Simulation summary

With r2SCAN+rVV10, we obtain for Zr2AuZn [#65] a computed band gap of 0.00 eV.
With HISS, we obtain for MgAl2O4 spinel [Fd-3m] (+1% uniaxial strain along [110]) a computed band gap of 8.28 eV.
With r2SCANh+SOC, we obtain for In2Ga2AlAs5 [#119] (+0.8% (001) biaxial strain) a computed band gap of 1.12 eV.
Calculations on Zr4GaO2S [#187] (lattice parameters set to Zr4GaN2S values) with GGA-PBEsol yield a computed band gap of 0.00 eV.
Calculations on α-cristobalite SiO2 [P41212] (+1% biaxial strain in the (100) plane) with EV93 yield a computed band gap of 5.83 eV. In experiments on unstrained SiO2 (phase not stated), the band gap is 9.0 eV (300 K).
Calculations on Ba2ZrSnO6 [Fm-3m] (at 2 GPa) with HSE06 hybrid DFT yield a computed band gap of 6.09 eV. Measurements on BaZr0.5Sn0.5O3 (alloy, Pm-3m) at ambient pressure find a band gap of 4.2 eV (UV-vis diffuse reflectance at room temperature).
Calculations on HgZn3S3Te [#160] ([1-100] axis strained uniaxially by +0.8%) with r2SCANh+SOC (remark: doubtful: the k-points may have missed a band edge, or a crossing of bands) yield a computed band gap of 0.15 eV.
With HSE06 hybrid DFT, we obtain for Sc6Bi2SbS3 [#12] ([010] axis strained uniaxially by +1.6%) a computed band gap of 0.00 eV.
Calculations on HP1-SiS2 [P21/c] (+0.8% uniaxial strain along [010]) with r2SCAN+D3(BJ) yield a computed band gap of 3.42 eV.
Calculations on RbYSSe [#160] with GW (G0W0 from r2SCAN) yield a computed band gap of 3.61 eV.
With HSE06 hybrid DFT, we obtain for Mo6As5P [#189] a computed band gap of 0.00 eV.
With GGA-PBEsol, we obtain for Mg3Hf4Zr2N3 [#2] a computed band gap of 0.00 eV.
With HSE06 hybrid DFT, we obtain for LaIrPoO6 [#149] a computed band gap of 1.17 eV.
With HSE06 hybrid DFT, we obtain for PtPb [#194] a computed band gap of 0.00 eV.
With r2SCAN+SOC, we obtain for SrCaSi4 [#119] a computed band gap of 0.00 eV.
With r2SCAN meta-GGA, we obtain for CsAuF5 [#12] a computed band gap of 0.00 eV.